Calculations on TlCu2Se2 (space group I4/mmm, no. 139) with DFT-PBEsol yield a crystal density of 8.040 g/cc, a mean nearest-neighbour distance of 2.618 Å, a length of lattice vector a of 3.782 Å, a unit cell dimension c of 14.13 Å and an average distance from the Tl site to its 8 nearest neighbors of 3.336 Å. Measurements on TlCu2Se2 (I4/mmm) find a = 3.857, c = 14.041 Å (300 K, powder X-ray diffraction). With DFT-PBEsol, we obtain for Li2CAs2 (space group I4/mmm, no. 139) a crystal density of 2.224 g/cc, a mean nearest-neighbour distance of 2.122 Å, a length of lattice vector a of 5.103 Å, a unit cell dimension c of 10.08 Å and an average first-shell bond length around the As site of 1.763 Å. Calculations on LuYO3 (space group P3m1, no. 156) with DFT-PBEsol yield a crystal density of 8.023 g/cc, a mean nearest-neighbour distance of 2.233 Å, a length of lattice vector a of 3.601 Å, a unit cell dimension c of 5.748 Å and an average distance from the Lu site to its 7 nearest neighbors of 2.329 Å. Calculations on rocksalt calcium sulfide ((001) plane strained biaxially by -0.75%) with DFT-PBEsol yield a crystal density of 2.717 g/cc, a mean nearest-neighbour distance of 2.795 Å, a shortest S–neighbor distance in the first coordination shell of 2.795 Å, a largest S–ligand distance in the first coordination shell of 2.823 Å and a strain component in the direction normal to (001) of 0.252 %. In the lab, unstrained CaS (oldhamite, cubic, Fm-3m) shows a density of 2.58 g/cm³. Calculations on C15 ZrMo2 (space group Fd-3m) (-2.4% biaxial strain in the (001) plane) with DFT-PBEsol yield a crystal density of 8.974 g/cc, a mean nearest-neighbour distance of 2.753 Å, a shortest Mo–neighbor distance in the first coordination shell of 2.598 Å, a largest Mo–ligand distance in the first coordination shell of 2.672 Å and a strain component in the direction normal to (001) of 3.037 %. When unstrained ZrMo2 (C15 Laves, Fd-3m) is measured, the density is 8605 kg/m³ (polycrystal, theoretical density from lattice constant, XRD). With DFT-r2SCAN, we obtain for ScC2 (space group P6/mmm, no. 191) a crystal density of 4.532 g/cc, a mean nearest-neighbour distance of 1.894 Å, a length of lattice vector a of 2.768 Å, a unit cell dimension c of 3.810 Å and an average distance from the C site to its 3 nearest neighbors of 1.598 Å. Calculations on NaLaO2 (space group R-3m) with DFT-PBEsol yield a crystal density of 5.065 g/cc, a mean nearest-neighbour distance of 2.472 Å, a length of lattice vector a of 3.645 Å, a unit cell dimension c of 16.57 Å and an average distance from the Na site to its 6 nearest neighbors of 2.622 Å. Calculations on TaAl (space group P4/mmm, no. 123) with DFT-PBEsol yield a crystal density of 10.55 g/cc, a mean nearest-neighbour distance of 2.806 Å, a length of lattice vector a of 2.806 Å, a unit cell dimension c of 4.158 Å and an average distance from the Ta site to its 12 nearest neighbors of 2.851 Å. With DFT-PBEsol, we obtain for NbCo2Ga (space group P4/mmm) a crystal density of 9.300 g/cc, a mean nearest-neighbour distance of 2.502 Å, a length of lattice vector a of 2.763 Å, a unit cell dimension c of 6.560 Å and an average distance from the Ga site to its 8 nearest neighbors of 2.450 Å. Calculations on CaCu5 (space group P6/mmm, no. 191) with DFT-PBEsol yield a crystal density of 6.806 g/cc, a mean nearest-neighbour distance of 2.539 Å, a length of lattice vector a of 5.029 Å, a unit cell dimension c of 3.986 Å and an average distance from the Ca site to its 18 nearest neighbors of 3.107 Å. Measurements on it find a = 5.092, c = 4.086 Å (D2d). With DFT-PBEsol, we obtain for C15 HfZn2 ((001) plane strained biaxially by +0.8%) a crystal density of 10.76 g/cc, a mean nearest-neighbour distance of 2.702 Å, a shortest Zn–neighbor distance in the first coordination shell of 2.559 Å, a largest Zn–ligand distance in the first coordination shell of 2.577 Å and a strain component in the direction normal to (001) of -0.620 %. Calculations on Li2HI (space group P4/mmm, no. 123) with DFT-PBEsol yield a crystal density of 2.944 g/cc, a mean nearest-neighbour distance of 2.657 Å, an average nearest-neighbor distance around H (CN = 6) of 2.714 Å and an average nearest-neighbor distance around I (CN = 6) of 2.714 Å. With DFT-PBEsol, we obtain for WMoCGe (space group P3m1, no. 156) a crystal density of 11.86 g/cc, a mean nearest-neighbour distance of 2.293 Å, a length of lattice vector a of 2.986 Å, a unit cell dimension c of 6.608 Å and an average distance from the Ge site to its 6 nearest neighbors of 2.589 Å. With DFT-PBEsol, we obtain for YNi2Si2 (space group I4/mmm, no. 139) a crystal density of 5.986 g/cc, a mean nearest-neighbour distance of 2.429 Å, a length of lattice vector a of 3.929 Å, a unit cell dimension c of 9.434 Å and an average distance from the Ni site to its 4 nearest neighbors of 2.279 Å. Experimentally, YNi2Si2 (I4/mmm) has a = 3.959, c = 9.55 Å (diffraction). With DFT-PBEsol, we obtain for TaHfN (space group P4/nmm) a crystal density of 14.59 g/cc, a mean nearest-neighbour distance of 2.190 Å, a length of lattice vector a of 3.085 Å, a unit cell dimension c of 8.932 Å and an average first-shell bond length around the Hf site of 2.210 Å. Calculations on B2 ruthenium aluminide (space group Pm-3m, no. 221) ((001) plane strained biaxially by -1%) with DFT-PBEsol yield a crystal density of 8.153 g/cc, a mean nearest-neighbour distance of 2.568 Å, a shortest Al–neighbor distance in the first coordination shell of 2.568 Å, a largest Al–ligand distance in the first coordination shell of 2.568 Å and a strain component in the direction normal to (001) of 0.961 %. When unstrained RuAl (CsCl type (B2), Pm-3m) is measured, the density is 7.87 g/cm³ (theoretical density). Calculations on PtCuAl (space group Imm2, no. 44) with DFT-PBEsol yield a crystal density of 11.82 g/cc, a mean nearest-neighbour distance of 2.609 Å, a length of lattice vector a of 2.783 Å, a unit-cell parameter b of 3.538 Å, a unit cell dimension c of 8.152 Å and an average distance from the Pt site to its 12 nearest neighbors of 2.673 Å. Calculations on HfTiC (space group R3m, no. 160) with DFT-r2SCAN yield a crystal density of 8.959 g/cc, a mean nearest-neighbour distance of 2.170 Å, a length of lattice vector a of 3.192 Å and a unit cell dimension c of 15.02 Å. With DFT-PBEsol, we obtain for ZnTe (zinc telluride) (space group F-43m, no. 216) a crystal density of 5.746 g/cc, a mean nearest-neighbour distance of 2.626 Å, a length of lattice vector a of 6.065 Å and an average distance from the Te site to its 4 nearest neighbors of 2.626 Å. As measured, ZnTe (F-43m) has a density of 5.636 g/cm³ (300 K) and a = 6.1 Å (cubic). Calculations on TiNb2Ru3 (space group P4/mmm, no. 123) with DFT-r2SCAN yield a crystal density of 9.704 g/cc, a mean nearest-neighbour distance of 2.695 Å, a length of lattice vector a of 3.072 Å, a unit cell dimension c of 9.736 Å and an average distance from the Nb site to its 14 nearest neighbors of 2.913 Å. With DFT-PBEsol, we obtain for half-Heusler MgPdSb (space group F-43m) a crystal density of 6.814 g/cc, a mean nearest-neighbour distance of 2.714 Å, a length of lattice vector a of 6.267 Å and an average distance from the Pd site to its 8 nearest neighbors of 2.714 Å. In experiments on MgPdSb (F-43m), a = 6.284 Å (polycrystal, powder XRD). With DFT-r2SCAN, we obtain for LaCl3 (space group Fm-3m) a crystal density of 4.523 g/cc, a mean nearest-neighbour distance of 3.081 Å, a length of lattice vector a of 7.115 Å and an average distance from the Cl site to its 8 nearest neighbors of 3.081 Å. When LaCl3 (hexagonal, P63/m) is measured, the density is 3.79 g/cm³. With DFT-PBEsol, we obtain for B2 rubidium bromide a crystal density of 4.057 g/cc, a mean nearest-neighbour distance of 3.529 Å, a length of lattice vector a of 4.075 Å and an average distance from the Rb site to its 8 nearest neighbors of 3.529 Å. As measured, RbBr (Fm-3m) has a density of 3.36 g/cm³. With DFT-PBEsol, we obtain for 3C-SiC (space group F-43m) (-2% uniaxial strain along [110]) a crystal density of 3.248 g/cc, a mean nearest-neighbour distance of 1.875 Å, a shortest Si–neighbor distance in the first coordination shell of 1.875 Å, a largest Si–ligand distance in the first coordination shell of 1.888 Å and an average lateral strain of 0.313 %. Experiment gives unstrained SiC (β (3C), F-43m) a density of 3.21 g/cm³ (293 K). Calculations on Be2SeS (space group P-4m2) (1 + 1 superlattice) with DFT-PBEsol yield a crystal density of 3.454 g/cc, a mean nearest-neighbour distance of 2.140 Å, a length of lattice vector a of 3.528 Å, a unit cell dimension c of 4.985 Å, an average nearest-neighbor distance around Se (CN = 4) of 2.201 Å and an average nearest-neighbor distance around S (CN = 4) of 2.120 Å. Calculations on Sb3AlP4 (space group P-4m2, no. 115) with DFT-PBEsol yield a crystal density of 4.235 g/cc, a mean nearest-neighbour distance of 2.538 Å, a length of lattice vector a of 3.815 Å, a unit cell dimension c of 13.91 Å and an average distance from the Sb site to its 4 nearest neighbors of 2.665 Å. Calculations on LiPtIn2 (space group Fm-3m, no. 225) with DFT-PBEsol yield a crystal density of 10.39 g/cc, a mean nearest-neighbour distance of 2.820 Å, a length of lattice vector a of 6.511 Å and an average distance from the In site to its 8 nearest neighbors of 2.820 Å. Calculations on Sc4BiSb3 (space group Pm-3m) with DFT-PBEsol yield a crystal density of 6.276 g/cc, a mean nearest-neighbour distance of 2.922 Å, a length of lattice vector a of 5.843 Å, an average nearest-neighbor distance around Sb (CN = 6) of 2.922 Å and an average nearest-neighbor distance around Bi (CN = 6) of 2.922 Å. Calculations on HgH2 (space group P42/mnm) with DFT-PBEsol yield a crystal density of 7.692 g/cc, a mean nearest-neighbour distance of 1.669 Å, a length of lattice vector a of 5.121 Å, a unit cell dimension c of 3.336 Å and an average distance from the Hg site to its 6 nearest neighbors of 2.268 Å. Calculations on dolomite-type SrB2SnO6 (space group R-3, no. 148) with DFT-PBEsol yield a crystal density of 4.512 g/cc, a mean nearest-neighbour distance of 1.565 Å, a length of lattice vector a of 4.956 Å, a unit cell dimension c of 16.81 Å and an average distance from the Sr site to its 6 nearest neighbors of 2.521 Å. Measurements on it find a = 4.941, c = 16.768 Å (diffraction). Calculations on ordered Sr0.25Ca0.75O (space group Pm-3m, no. 221) with DFT-PBEsol yield a crystal density of 3.881 g/cc, a mean nearest-neighbour distance of 2.441 Å, a length of lattice vector a of 4.881 Å, an average nearest-neighbor distance around Sr (CN = 6) of 2.441 Å and an average nearest-neighbor distance around Ca (CN = 6) of 2.441 Å. Calculations on VP (space group P63/mmc) with DFT-r2SCAN yield a crystal density of 4.971 g/cc, a mean nearest-neighbour distance of 2.365 Å, a length of lattice vector a of 3.378 Å, a unit cell dimension c of 11.07 Å and an average distance from the V site to its 6 nearest neighbors of 2.393 Å. When VP (hexagonal, P63/mmc) is measured, the density is 5 g/cm³ (theoretical density).